Formula & Space group & Case & Theory & Remark & Calculated bandgap [eV] & experimental value \\
\hline
LaSe2 & Immm & - & evGW@r2SCAN & - & 2.60 & LaSe2 (P21/c): band gap = 1.06 eV (film, optical transmission) \\
TiV2Cr(110) slab & P4/mmm & film thickness 6.2 Å & r2SCAN+rVV10 & - & 0.00 & - \\
RbGaPH & P3m1 & (11-20) surface, 5.9 Å film & HSE06 & - & 2.01 & - \\
Sn2SiGe3(100) slab & I-4m2 & d_slab = 4.2 Å, hydrogen termination & HSE06 & - & 1.81 & - \\
CdZnGe2As4 & I-4 & - & HSE06 & - & 0.72 & - \\
Mg3Gd(110) slab & Fm-3m & film thickness 5.1 Å & HSE06 & not the ground state & 0.00 & - \\
NaF3(11-20) slab & R-3m & film thickness 5.6 Å & HSE12 & - & 4.69 & - \\
SrTl3 & - & (111) film, about 8 Å thick, with Ba for the outermost Sr & LDA+SOC & - & 0.00 & - \\
SnPtTa4Te12 & P-1 & - & rev-vdW-DF2 & - & 0.00 & - \\
NdNi2P2 & I4/mmm & - & PBEsol+U+SOC & - & 0.00 & - \\
PtNi2 & - & (001)-cut slab, ≈11 Å thick, Ni → Co substitution at the outermost Ni sites & HSE06 & - & 0.00 & - \\
Hf2ZnN(11-20) slab & R-3m & film thickness 6.4 Å & HSE06 & - & 0.00 & - \\
Sn3WSe8 & P-3m1 & - & LDA+SOC & - & 0.00 & - \\
ordered In0.25Al0.75P(010) slab & Cm & film thickness 5.9 Å & PBEsol & - & 1.19 & - \\
Ba5RhAu2 & Pbam & (010) surface, 13.4 Å film & r2SCAN & - & 0.00 & - \\
CaMg4La5(110) slab & P4/mmm & film thickness 8.3 Å & PBEsol & - & 0.00 & - \\